First-principles data

At the r²SCAN level, orthorhombic PtSi [Pnma] shows a formation energy of -0.69 eV per atom. Experimentally, it has a formation enthalpy of -120 kJ/mol (298.15 K).